Simulation summary

Crystal; Symmetry; Case; Theory; Remark; Result; observed
In2Al5BN8; P3m1; at 1.5 GPa; PBE; -; "unit cell dimension a 3.168 Å; c 20.70 Å; density ρ 4.497 g/cm³; mean NN distance 1.858 Å; minimum distance from N to its nearest neighbors 1.493 Å; largest N–ligand distance in the first coordination shell 2.076 Å"; -
zinc-blende SnGe; -; -; GFN1-xTB (tight binding); -; volume per atom 28.3 Å^3/atom; -
tin platinum sulfide (SnPtS4); C2/m; -1.5% (001) biaxial strain; GLLB-SC; -; harmonic average of the effective mass of holes over crystal directions 0.602 m_0; -
cubic strontium hafnate; Pm-3m; -; BLYP; -; volume per atom 14.6 Å^3/atom; -
GeSiCSn; R3m; +1.2% (10-10) biaxial strain; PBE; -; volume per atom 19.3 Å^3/atom; -
calcium lanthanum cobalt oxide (CaLaCo2O6); Fm-3m; -; PBEsol; -; volume per atom 10.5 Å^3/atom; -
cadmium scandium oxide (CdSc2O4); Fd-3m; -; PBEsol; -; "ν_VRH 0.335; longitudinal wave velocity of the polycrystalline aggregate 6.852 km s⁻¹; transverse sound velocity vt of the polycrystalline aggregate 3.417 km s⁻¹; ΘD (elastic) 486.2 K"; -
GeBi2Te4; R-3m; at 4 GPa; r2SCAN+rVV10; -; calculated lowest direct bandgap 0.408 eV; GeBi2Te4 (R-3m) at ambient pressure: band gap = 0.18 eV
GeSi2; C2/m; +1.5% (001) biaxial strain; Tersoff (force field); -; volume per atom 21.2 Å^3/atom; -
NaFeO2; C2/m; -; MACE-MPA-0 (machine-learned potential); -; volume per atom 11.3 Å^3/atom; NaFeO2 (Pna21): volume = 13.60 Å³/atom (diffraction)
In4S3Te3; Cm; -3% (100) biaxial strain; MACE-MPA-0+D3(BJ) (machine-learned potential); -; volume per atom 25.6 Å^3/atom; -
boron phosphide; P-6m2; -; r2SCAN+rVV10; -; "Hill shear modulus 46.92 GPa; E_VRH 115.4 GPa; elastic constant C11 416.6 GPa; elastic constant C12 110.6 GPa; elastic constant C13 -1.14 GPa"; BP (F-43m): shear modulus = 157 GPa (polycrystal, derived from nanoindentation modulus and X-ray bulk modulus), Young's modulus = 324 GPa
CoTe; Cmcm; -; PBE; -; DOS within ~0.4 eV of EF 0.831 states/eV per atom; -
zinc tin nitride; R3m; -; PBEsol; without LO-TO splitting; highest optical phonon frequency at Γ 622 cm^-1; -
magnesium zinc hafnium oxide (MgZnHf2O6); R3; -; PBEsol; doubtful; harmonic average of the effective mass of holes over crystal directions 2.138 m_0; -
Ta2O5; C2/m; +1.6% uniaxial strain along [010]; PBEsol; -; "unit cell dimension a 8.415 Å; b-axis lattice constant 6.833 Å; c 5.593 Å; density ρ 5.957 g/cm³; mean NN distance 1.877 Å; minimum distance from O to its nearest neighbors 1.853 Å"; unstrained Ta2O5 (tetragonal (high)): density = 8.5 g/cm³
Zn8Se7Te; R3m; -; PET-OMat-S (machine-learned potential); -; volume per atom 24.3 Å^3/atom; -
SnSi5C6; Pm; -; GLLB-SC; -; CBM effective mass 0.31 m_0; -
Ga2PAs; P-4m2; -; PW91; -; CBM effective mass 0.05 m_0; -
Na2LiGa3S3Se3; P31c; -; HSEsol; -; calculated bandgap 1.72 eV; -
VSe2; P-3m1; -; PBE+D3(BJ); -; "unit cell dimension a 3.298 Å; c 5.988 Å; density ρ 6.150 g/cm³; mean NN distance 2.471 Å; minimum distance from Se to its nearest neighbors 2.471 Å; largest Se–ligand distance in the first coordination shell 2.471 Å"; a = 3.355, c = 6.134 Å (CdI2 type)
Ge4STe3; Pm; +1.5% (001) biaxial strain; GLLB-SC; doubtful: the k-points may have missed a band edge, or a crossing of bands; calculated bandgap 0.76 eV; -
V6PtPd; Pm-3; -; MACE-MPA-0 (machine-learned potential); -; formation energy per atom -0.28 eV per atom; -
GaAlNP; P3m1; -; PBEsol; -; formation energy per atom -0.52 eV per atom; -